First-principles data

Hf3ZrS8, sheet
functional: GGA-PBEsol
IP: 6.41 eV

AlInPSb(11-20) surface (space group P3m1), film thickness 8.5 Å
functional: HSE
IP: 5.53 eV

Zn2MgSe3(11-20) surface (space group P3m1), film thickness 8.1 Å
functional: DFT-LDA
IP: 5.91 eV

ε-lutetium sesquisulfide(0001) surface, film thickness 6.0 Å
functional: GGA-PBE
IP: 4.56 eV

bismuth oxytelluride (Bi2O2Te) (space group I4/mmm), (101) surface plane, film thickness 3.8 Å
functional: GGA-PBE
IP: 4.89 eV

AlGa2As2Sb(010) surface (space group Cm), film thickness 4.2 Å
functional: HSE
IP: 5.65 eV

Cd2SrSb2, thin film exposing the (11-20) face, t ≈ 9 Å, outermost Sb atoms replaced with P
functional: r²SCAN
IP: 3.77 eV

3R-moly disulfide, two-dimensional (2D) nanosheet, 5-layer
functional: HSE
remark: doubtful
IP: 5.35 eV
measured: MoS2 (2H monolayer, P63/mmc): ionisation energy = 6.02 eV (monolayer, UPS)

lead monoselenide (PbSe), thin film exposing the (001) face, t ≈ 9 Å, outermost Pb atoms replaced with Mg
functional: WC
IP: 5.02 eV

lead(IV) fluoride (PbF4) (space group I4/mmm), two-dimensional (2D) nanosheet, 1L nanosheet
functional: PBE+D3(BJ)
IP: 10.51 eV

AlBN2(11-20) surface (space group P3m1), film thickness 5.7 Å
functional: HSEsol
IP: 5.94 eV

Sc2InGaO6 (space group P-3m1), (10-10) surface, 11.7 Å film
functional: WC
IP: 5.40 eV

copper indium ditelluride (CuInTe2) (space group P-4m2), two-dimensional (2D) nanosheet, 1L nanosheet
functional: PBEsol+D3(BJ)
IP: 4.48 eV

2H-MoTe2 (space group P63/mmc), sheet, 3 layers
functional: r²SCAN
IP: 4.91 eV
measured: MoTe2 (P63/mmc): ionisation energy = 4.9 eV ((0001) face, photoemission)

ZrTiO4 (space group I-4m2), (100) surface, 7.8 Å film
functional: HSE
IP: 7.81 eV

scheelite-type zirconium orthogermanate(001) surface, film thickness 7.9 Å
functional: GGA-PBEsol
IP: 7.56 eV

Ga2PAs, thin film exposing the (100) face, ~8 Å slab cut parallel to {11-20} of the hexagonal parent structure, with N occupying the outermost As sites
functional: HSE06@PBE
IP: 5.84 eV

In2AlP2Sb (space group Imm2), (010) surface, 10.7 Å film
functional: HSE
IP: 5.00 eV

rutile germanium(IV) oxide(001) surface (space group P42/mnm), film thickness 5.8 Å
functional: r²SCAN
IP: 8.53 eV

wurtzite AlN (space group P63mc), (11-20) surface, 4.7 Å film
functional: GGA-PBEsol
IP: 5.43 eV
measured: AlN (P63mc): ionisation energy = 9.5 eV (air-exposed epitaxial film, unchanged after sputter and anneal, synchrotron ARUPS)

Li2ClI (space group R-3m), (11-20) surface, 6.0 Å film
functional: GGA-PBE
IP: 5.77 eV

Al3In3P3Sb2As(10-10) surface (space group P31m), film thickness 12.6 Å
functional: B3LYP
IP: 5.13 eV

ReNbW2S8, two-dimensional (2D) nanosheet
functional: GGA-PBE
IP: 5.80 eV

Si2CN4(100) surface (space group Aea2), film thickness 5.5 Å
functional: HSE06@PBE
IP: 7.30 eV